Within r²SCAN with HSE06 band edges, the point defect Si_Al in Al7FO16Sr6 (#122) (16e site at (0.02, 0.73, 0.39), most favorable growth conditions for the defect) is found to have a ΔH_f (E_F = E_VBM + E_g/2) of -0.82 eV.
The 193Ir Mössbauer spectrum of Y3IrPd2In3 (P-62m) was studied in r2SCAN, where its Ir Mössbauer ΔE_Q equals 1.94 mm/s, its principal EFG component V_zz at the Ir site equals 12.6 ×10²¹ V/m² and its asymmetry parameter η of the Ir EFG tensor equals 0.00.
Within GW (G₀W₀@r²SCAN), Cu2O5S2Sc2Sr3 (#139) is found to have a calculated min. direct gap of 3.33 eV, a calculated E_g^SOC of 3.31 eV and a calculated SOC-corrected minimum direct gap of 3.31 eV. Experimentally, it has an optical gap of 3.1 eV (polycrystal, direct, bulk sample) and a band gap of 3.11 eV (powder, diffuse reflectance).
Within r²SCAN+rVV10, Cl8HgMg3 (#166) is found to have a modulus of the mercury nuclear quadrupole coupling e²Qq/h of 50.6 MHz and a max. NQR freq. (Hg) of 25.3 MHz.
Within r²SCAN+rVV10, Ac2HgO2S2 (P-3m1) is found to have a principal EFG component V_zz at the Hg site of -76.0 ×10²¹ V/m², an asymmetry parameter η of the Hg EFG tensor of 0.00, a modulus of the mercury nuclear quadrupole coupling e²Qq/h of 711 MHz and a max. NQR freq. (Hg) of 356 MHz.
Within r2SCAN, the 197Au Mössbauer spectrum of MgAg3Au2 (R32) is found to have an Au Mössbauer ΔE_Q of 0.04 mm/s.
AgIn5Se8 (#111) was studied in HSE06+SOC, where its σ_a/τ (undoped, 600 K) equals 0.00011 ×10¹⁸ per Ω m s and its σ_c/τ (undoped, 600 K) equals 8.6e-05 ×10¹⁸ per Ω m s.
Within r2SCAN, Ba9Mg4N (#87) is found to have a modulus of the nitrogen nuclear quadrupole coupling e²Qq/h of 1.37 MHz and a max. NQR freq. (N) of 1.03 MHz.